First-principles data

Within r2SCAN meta-GGA, OsMoNb2 (space group No. 225) is found to have a calculated density of 12.03 g cm⁻³, an energy relative to the most stable decomposition products of -82 meV atom⁻¹, a cohesive energy of the solid of 6.97 eV atom⁻¹ and a D(E_F) of 0.33 per eV per atom. RbHgAs (space group P63/mmc) was studied in PBEsol, at 300 K with vibrations, where its vibrationally corrected PBEsol equilibrium volume at 300 K equals 32.28 Å³/atom. Cs2Hg3Ge2S8 (space group P-1) was studied in r2SCAN+rVV10, where its magnetic moment equals 0.0 μB/atom. BaZnTiO4 (space group P1) was studied in r2SCAN meta-GGA, where its cell volume per atom equals 16 Å³/atom. Within r2SCAN+rVV10 with independent particles and HSE06's gap, beta-GaS (space group P63/mmc) is found to have an electronic contribution to the relative permittivity at the independent-particle level of 6.17, a spread of the absorption onset energy E_onset between polarisations of 0.98 eV, a maximum theoretical power conversion efficiency (PCE) of a solar absorber layer 500 nm thick of 4.2 % and an α at λ = 589 nm of 0.00 per μm. Experiment gives it an electronic permittivity of 6.54 (beta, hexagonal layered, single crystal, in the basal plane, 300 K, refractive index dispersion from transmission and reflection). Within r2SCAN meta-GGA, InPdCa (space group No. 189) is found to have a cell volume per atom of 23 Å³/atom. Within r2SCAN+rVV10, columbite-type V2MgO6 is found to have a heat of formation of -2.7 eV atom⁻¹. In the lab, V2MgO6 (C2/m) shows a formation enthalpy of -2200 kJ/mol (298 K, Kubaschewski's thermochemical tables). Within DFT (PBEsol), SnThPo (space group No. 139) is found to have a λ⟨ω²⟩ of 20 meV² and a logarithmic average phonon frequency ω_log of 10.9 meV. K2TeI2Br4 (space group No. 87) was studied in HSE06 hybrid DFT, where its computed band gap E_g equals 2.3 eV. Within r2SCAN meta-GGA, SnAu2 (space group No. 63) is found to have a calculated density of 13.48 g cm⁻³, a cohesive energy of the solid of 3.44 eV atom⁻¹ and a D(E_F) of 0.361 per eV per atom. Within r2SCAN meta-GGA, InLi3 (space group No. 225) is found to have a cell volume per atom of 18 Å³/atom. Within DFT (PBEsol), ZrO2 (space group No. 137) (temperature: 300) is found to have a lattice thermal conductivity along the most conductive direction at 300 K from the Boltzmann transport equation with PBEsol of 6.12 W/(m K), a smallest principal value of the PBEsol lattice thermal conductivity tensor at 300 K of 4.20 W/(m K), a ratio of highest to lowest directional lattice thermal conductivity at 300 K from the Boltzmann transport equation with PBEsol of 1.45, a directionally averaged isotopically pure lattice thermal conductivity κ_lat at 300 K from the Boltzmann transport equation with the PBEsol functional of 5.50 W/(m K), a phonon ⟨Γ/ω⟩ at 300 K (PBEsol, BTE) of 5.2 % and a PBEsol BTE phonon MFP at 50% thermal conductivity accumulation at 300 K of 3.1 nm. CrHgRbO4 (space group No. 12) was studied in an optimally tuned hybrid with spin-orbit coupling, where its computed band gap E_g equals 4.0 eV. CuNa2P (space group No. 63) was studied in r2SCAN, of the electrons alone, at long wavelengths, where its index of refraction equals 2.965 and its refractive index anisotropy (Δn) equals 1.118. Cs3BP2 (space group No. 15) was studied in r2SCAN+rVV10, where its magnetic moment equals 0.0 μB/atom. Within r2SCAN meta-GGA, Th2SiN4 (space group No. 70) is found to have a low-frequency dielectric constant of 29. Within r2SCAN meta-GGA, ordered Mg0.5Hg0.5CO3 (space group No. 148) is found to have a cell volume per atom of 11 Å³/atom. Within r2SCAN meta-GGA, scheelite WCaO4 is found to have a maximum phonon frequency ω_max at the Gamma point (no NAC) of 925 cm⁻¹, a wavenumber of the most intense Raman band in the 700–1400 cm⁻¹ region of 920 cm⁻¹, an absolute Raman efficiency of the dominant line in the 700–1400 cm⁻¹ window of 341.8 10⁻⁹ per cm and steradian, a total Raman dS/dΩ (non-LO modes, 700–1400 cm⁻¹) of 396.0 10⁻⁹ per cm and steradian and a peak area of the strongest Raman mode in the 700–1400 cm⁻¹ region normalized to the area of the entire spectrum of 38 %. When WCaO4 (I41/a) is measured, the highest zone-centre phonon is 910 cm⁻¹ (spontaneous Raman). Within r2SCAN meta-GGA, ordered Rb0.5Na0.5NbO3 (space group No. 38) is found to have an ion-clamped dielectric constant (r²SCAN) of 4.76. ThNBr (space group No. 129) was studied in r2SCAN meta-GGA (remark: relaxed again to a c axis 8% longer than its try's), where its low-frequency dielectric constant equals 20. alpha-CsPbI3 (space group Pm-3m) was studied in r2SCAN+rVV10 (remark: without LO-TO splitting), where its highest Γ-point phonon frequency equals 85 cm⁻¹. Within r2SCAN, harmonic, Hg3AgSbO6 (space group No. 167) is found to have an antimony mean force constant ⟨F⟩ calculated with r2SCAN of 526 N/m. Within HSE06 hybrid DFT, CrSCl (space group No. 109) is found to have a computed minimum direct energy gap of 2.77 eV. Within r2SCAN, for the best-conducting or the mean polarisation, Ga3BaGe (space group No. 107) (wavelength: 200, thickness: 10) is found to have an energy of the lowest-lying plasmon mode for the most conducting or the mean polarization of 12.38 eV. Within r2SCAN meta-GGA, K2Ca3Si3O10 (space group C2/c) is found to have a high-frequency dielectric constant of 2.82, a frequency of the lowest-lying optical mode of 82 cm⁻¹, a maximum phonon frequency ω_max at Γ (with NAC) of 1091 cm⁻¹ and a polar coupling factor 1/ε(∞) − 1/ε(0) of 0.254. Within r2SCAN meta-GGA, perovskite NiLiH3 is found to have a magnetic moment of 0.0 μB/atom. Cs2B4O7 (space group P-1) (gap: HSE06) was studied in the Bethe-Salpeter equation (on r2SCAN's bands), where its BSE binding energy of the lowest singlet exciton equals 1.282 eV, its energy difference ΔE between the first non-dark singlet state and the lowest singlet state equals 0.000 meV and its exciton singlet–triplet splitting equals 84.3 meV. Within a calculation of effective masses (r2SCAN on HSE06's structure, without spin-orbit coupling), CaTl2O2 (space group No. 166) is found to have an average effective mass of holes with the r²SCAN functional of 0.94 m_0, an electron density-of-states effective mass of 1.86 m_0, a lightest principal electron mass of 0.45 m_0, a m*_e along the heaviest axis of 1.50 m_0, an energy separation to the next conduction band at the CBM of 0.48 eV and a hole DOS mass of 3.93 m_0. ZrIn2Cl6 (space group No. 162) was studied in r2SCAN+rVV10, where its heat of formation equals -1.6 eV atom⁻¹. Within r2SCAN meta-GGA, CsTlO2 (space group R-3m) is found to have a computed band gap E_g of 1.4 eV. Within HSE06 hybrid DFT, MgBAsO4 (space group No. 62) is found to have a low-frequency dielectric constant of 7. Within DFT (PBE), Al2CuLi2 (space group No. 141) is found to have a calculated density of 2.70 g cm⁻³, an energy relative to the most stable decomposition products of 113 meV atom⁻¹, a cohesive energy of the solid of 2.81 eV atom⁻¹ and a D(E_F) of 0.39 per eV per atom.